First-principles data

formula; space group; system; observed; theory; remark; result
SrCu2GeS4; I-42m; -; -; HSE06; -; enthalpy of formation -0.90 eV per atom
ordered Cd₀.₂₅Hg₀.₂₅Zn₀.₅S; I4̄2m; +2% uniaxial strain along [001]; -; DD-PBE0; -; calculated energy gap 1.83 eV
CoNb2Si2; C2/m; -; -; PET-OMat-S (machine-learned potential); -; cell volume per atom 14.4 Å^3/atom
MgPb₃Hg₂Te₆; C2; -; -; TM; -; calculated minimum direct band gap 1.163 eV
Mn2Pt5Co; P3m1; +3% biaxial strain in the (0001) plane, other dimensions held; -; PBEsol; doubtful; E(ε) − E(0) 34.04 meV/atom
TaSe₅; Cmcm; -; -; vdW-DF-cx; -; DOS within ~0.4 eV of EF 0.346 states/eV per atom
LaIr₂GaSi; I4mm; -; -; PBEsol; -; enthalpy of formation -0.92 eV per atom
stannite Cu2ZnGeS4; I-42m; +3% uniaxial strain along [001]; -; HSE06; -; cell volume per atom 18.9 Å^3/atom
ordered In₀.₅Ga₀.₅As₀.₂₅Sb₀.₇₅; P4mm; -; -; r2SCAN; -; cell volume per atom 25.1 Å^3/atom
BaGa4O7; Pmn21; -1% biaxial strain in the (001) plane; -; SevenNet-l3i5 (machine-learned potential); -; "E(ε) − E(0) 0.821 meV/atom; mean biaxial stress (tension positive) -0.873 GPa"
Sn2GeSe6; R-3; -; -; optPBE-vdW; -; cell volume per atom 26.6 Å^3/atom
FePd2; Pnma; -; -; MACE-MPA-0 (machine-learned potential); -; cell volume per atom 14.6 Å^3/atom
Ti3Co2Si3; Cmcm; -2.4% uniaxial strain along [010]; -; PBEsol; -; "DOS within ~0.4 eV of EF 0.800 states/eV per atom; E(ε) − E(0) 5.365 meV/atom; σ (uniaxial, tension positive) -5.034 GPa"
ordered AlSb₀.₈₇₅As₀.₁₂₅; Fmm2; -; -; RS-DDH; -; calculated minimum direct band gap 1.569 eV
Ta₇Ni; Im3̄m; -; -; PBEsol; -; lowest optical phonon frequency at Γ (imaginary shown as negative) 70.75 cm-1
Ta5Sb; P-62m; -; -; r2SCAN; -; "mass per unit volume 15.22 g/cc; mean nearest-neighbour (NN) spacing 2.924 Å; lattice constant a 5.085 Å; c 4.999 Å; smallest separation between any tantalum atom and another atom 2.912 Å"
CoPtNi₆Si₈; Pm; -; -; r2SCAN; doubtful: it includes the strain energy of another functional's geometry; enthalpy of formation -0.50 eV per atom
PbMnZnF₆; P312; -; -; HSE06+BSE; -; "exciton binding energy (lowest direct state) 1.360 eV; refractive index at λ = 589 nm from the Bethe–Salpeter equation 1.659"
RuRh₈; I4/mmm; -; -; PET-OMAD-S (machine-learned potential); -; incompressibility 280 GPa
HgF2; P42/mnm; -; -; DD-RSH-CAM; -; calculated energy gap 4.70 eV
Pd₉Pb₂Ge; P3̄m1; on the lattice of Pd9SnPb2; -; r2SCAN; -; DOS within ~0.4 eV of EF 0.458 states/eV per atom
SiO2; Cc; -0.75% biaxial strain in the (001) plane; -; HSE06; -; distance from O to its farthest first-shell neighbor 1.610 Å
Y₃Co₂Sn₃; C2/m; -0.75% biaxial strain in the (001) plane; -; MACE-MPA-0 (machine-learned potential); -; cell volume per atom 22.2 Å^3/atom
Ba₂WO₅; Pnma; -; -; r2SCAN; -; cell volume per atom 15.4 Å^3/atom
LaSO; Cmce; -1.2% biaxial strain in the (010) plane; unstrained LaSO (Cmce): volume 19.43 Å³/atom (diffraction); PBEsol+D3(BJ); -; cell volume per atom 18.2 Å^3/atom
C₁₈H₁₂N₄; P1̄; at 2 GPa; -; SCC-DFTB+LJ (tight binding); -; calculated minimum direct band gap 1.800 eV
Sc₃AlO₆; R3; -; -; WC; -; electron band mass 2.33 mₑ
Al₄SnSb₂Se; I4̄2m; -; -; MACE-MPA-0 (machine-learned potential); -; "stiffness matrix element C44 26.72 GPa; Poisson's ratio (Hill) 0.319; aggregate compressional wave velocity VP 4.512 km/s; speed of sound (shear waves, polycrystal) 2.328 km/s; ΘD (elastic) 253.6 K"
Sc₂Al₃BN₆; R3; +2% biaxial strain in the (0001) plane; -; PBEsol; doubtful; hole effective mass mh* harmonically averaged over directions 1.194 mₑ
HfMnPd₆; P4/mmm; -; -; LDA; -; lowest optical phonon frequency at Γ (imaginary shown as negative) 109.3 cm-1
PbFCl-type NdSF; -; -; -; LDA (VWN); -; max. atomic spin moment ms 3.055 μ_B
Na3Cu3As2Se2S6; P1; -; -; HLE16; -; electron band mass 0.69 mₑ